Calculated properties

MACE-MPA-0 (machine-learned potential) run on tetragonal FeIr4In3 (space group P4/mmm), -2.4% biaxial strain in the (001) plane finished: average volume per atom = 16.2 Å³ per atom
PBEsol run on orthorhombic Ti6Co5Ir (space group Immm) finished: lattice constant a = 4.207 Å, unit cell dimension b = 5.935 Å, c-axis lattice parameter = 12.60 Å, density ρ = 8.169 g/cm3, mean nearest-neighbour distance = 2.548 Å, shortest center-to-vertex distance in the Ir coordination polyhedron = 2.601 Å
MACE-MPA-0 (machine-learned potential) run on orthorhombic FeCoNi6 (space group Pmm2) finished: isotropic shear modulus μ (Hill approximation) = 95.96 GPa, Young's modulus E in the Hill approximation = 249.8 GPa, Poisson's ratio (Voigt–Reuss–Hill average) = 0.302, polycrystalline longitudinal elastic wave velocity vl = 6.205 km s⁻¹, transverse sound velocity vt of the polycrystalline aggregate = 3.307 km s⁻¹, Debye temperature from elastic wave velocities = 493.9 K
PBEsol run on tetragonal potassium cobalt trifluoride (KCoF3) (space group P4/mmm), +1.5% uniaxial strain along [001], other dimensions held finished: electronic density of states near the Fermi level (within about 0.4 eV) = 0.684 states/eV per atom, maximum local spin moment = 2.638 μB, total energy per atom referenced to zero strain = 0.854 meV per atom, stress along the uniaxial loading direction (positive for tension) = 1.977 GPa; vs lab value: unstrained KCoF3 (P4/mmm): ordered moment = 3.33 μB (powder, for Co, neutron diffraction)